{"formula": "HgO6Pb5", "sg": "#12", "xc": "DFT (r2SCAN)", "V/N [Å^3/atom]": 17.7}
{"formula": "InZnI3", "sg": "C2/m", "xc": "GW (G₀W₀@r²SCAN)", "strong optical absorption onset E_onset at 10 μm⁻¹ [eV]": 4.427, "reflectance at 589 nm [%]": 14.46, "index of refraction at 589 nm": 2.227, "absorption index k at 589 nm": 0.000, "index of refraction at 193 nm": 2.062, "absorption index k at 193 nm": 1.863}
{"formula": "ordered Ga0.375Al0.625P0.875As0.125", "sg": "#160", "case": "+1.5% biaxial strain in the (0001) plane", "xc": "hybrid DFT (HSE06)", "computed band-gap energy [eV]": 2.17}
{"formula": "Al3GaN7Sc3", "sg": "#160", "case": "+1% uniaxial strain along [1-100]", "xc": "DFT (r2SCAN)", "lattice parameter a [Å]": 3.056, "cell length c [Å]": 51.48, "ρ [g/cm^3]": 4.621, "mean NN distance [Å]": 2.111, "minimum first-shell distance around Al [Å]": 2.076, "longest Al bond length in the first coordination shell [Å]": 2.128}
{"formula": "Ba3O9Ti2Zr", "sg": "#25", "case": "+3% biaxial strain in the (010) plane", "xc": "DFT-PBEsol", "V/N [Å^3/atom]": 14.0}
{"formula": "CoMn15", "sg": "#65", "xc": "DFT (r2SCAN)", "remark": "doubtful", "D(E) averaged from about 0.4 eV below to about 0.4 eV above E_F [states/eV per atom]": 0.650, "spin polarization near the Fermi level [%]": -68.20, "largest local magnetic moment (spin contribution) [μB]": 4.035}
{"formula": "MoSe4Ta2Te2", "sg": "#187", "xc": "rev-vdW-DF2", "D(E) averaged from about 0.2 eV below to about 0.2 eV above E_F [states/eV per atom]": 0.727}
{"formula": "Au3GaMn", "sg": "#11", "case": "spins alternating (010) planes", "xc": "TASK", "magnetic moment per atom [μB/atom]": 0.00}
{"formula": "C4V3W", "sg": "#123", "xc": "hybrid DFT (HSE06)", "E_f [eV/atom]": -0.35}
{"formula": "As2S2Te", "sg": "R3m", "xc": "optB88-vdW", "V/N [Å^3/atom]": 23.9}
{"formula": "CaCuO2", "sg": "Cmmm", "case": "+1.5% uniaxial strain along [001]", "xc": "DFT (r2SCAN)", "longest O bond length in the first coordination shell [Å]": 1.949, "average strain perpendicular to the loading direction [%]": -0.101}
{"formula": "cubic BaFeO3", "sg": "#221", "case": "-1.2% uniaxial strain along [001]", "xc": "DFT-PBEsol", "magnetic moment per atom [μB/atom]": 0.70, "expt.": "unstrained BaFeO3 (cubic perovskite, Pm-3m): saturation moment per atom 0.7 μB (powder, in a saturating field, magnetisation)"}